{"compound": "AmBi", "space_group": "R-3m, #166", "method": "LDA", "volume [Å3/atom]": 31}
{"compound": "CsHgGaF6", "space_group": "P312, #149", "system": "+1.5% shear strain between [11-20] and [1-100]", "method": "PBEsol", "remark": "doubtful: two programs disagree under PBEsol", "hole effective mass m_h* harmonically averaged over directions [m_0]": 8.482}
{"compound": "Ba2TiSnO6", "space_group": "P4/mmm, #123", "system": "+5.4% shear strain between [001] and [110]", "method": "HSE06", "remark": "doubtful", "hole effective mass m_h* harmonically averaged over directions [m_0]": 1.116}
{"compound": "AlBNAs", "space_group": "P3m1, #156", "system": "on the lattice of AlBNP", "method": "LDA", "DOS within ~0.4 eV of E_F [states/eV per atom]": 0.162}
{"compound": "MgPd5Ag2", "space_group": "I4/mmm, #139", "method": "MS1", "volume [Å3/atom]": 15}
{"compound": "Be4Zn2Se5Te", "space_group": "P3m1, #156", "system": "-0.5% biaxial strain in the (0001) plane", "method": "evGW0@r²SCAN", "theoretical E_g [eV]": 3.4}
{"compound": "HfZr2S3Se3", "space_group": "Cm, #8", "system": "+0.8% biaxial strain in the (001) plane", "method": "r²SCAN+D3(BJ)", "maximum first-shell bond length around zirconium [Å]": 2.699, "strain perpendicular to the (001) plane [%]": -0.373}
{"compound": "LuOF (lutetium oxyfluoride)", "space_group": "R-3m, #166", "system": "on the lattice of TbOF", "method": "HSE06", "theoretical E_g [eV]": 6.5}
{"compound": "SiC", "space_group": "P3m1", "method": "HSE06", "volume [Å3/atom]": 10, "experimental value": "SiC (R3m): volume 10.35 Å³/atom (diffraction)"}
{"compound": "SiCl4 (silicon tetrachloride)", "space_group": "I-43m, #217", "method": "HSE06+D3", "onset energy of strong light absorption (abs. coeff. 10/μm) [eV]": 7.978, "optical reflectance for 589 nm light [%]": 4.294, "index of refraction at 589 nm": 1.523, "imaginary refractive index (589 nm)": 0.000, "index of refraction at 193 nm": 1.706, "imaginary refractive index (193 nm)": 0.000}
{"compound": "TaTi6", "space_group": "I4/mmm, #139", "method": "r2SCAN", "formation energy per atom [eV atom⁻¹]": 0.1}
{"compound": "CH7N7O4", "space_group": "Pc, #7", "system": "+1.5% biaxial strain in the (001) plane, other dimensions held", "method": "r²SCAN+D4", "strain energy [meV per atom]": 0.496, "average in-plane stress (σ_xx + σ_yy)/2 (tensile > 0) [GPa]": 0.546}
{"compound": "Cu10AlSn", "space_group": "P-62m, #189", "method": "r2SCAN", "ρ_calc [g cm⁻³]": 8.635, "⟨d_NN⟩ [Å]": 2.556, "lattice parameter a [Å]": 4.519, "length of lattice vector c [Å]": 8.493, "⟨d⟩ from the Sn site to its 12 NNs [Å]": 2.647}
{"compound": "AgCuAuI2Br2", "space_group": "Ama2, #40", "method": "PBEsol", "volume [Å3/atom]": 30}
{"compound": "InAs (indium arsenide)", "space_group": "Fm-3m, #225", "system": "on the lattice of InSb", "method": "HSEsol", "theoretical E_g [eV]": 0.0, "experimental value": "unstrained InAs (zinc blende, F-43m): band gap 0.36 eV"}
{"compound": "Sn2Re2STe7", "space_group": "P3m1, #156", "method": "PBEsol", "remark": "doubtful: it includes the strain energy of another functional's geometry", "formation energy per atom [eV atom⁻¹]": 0.2}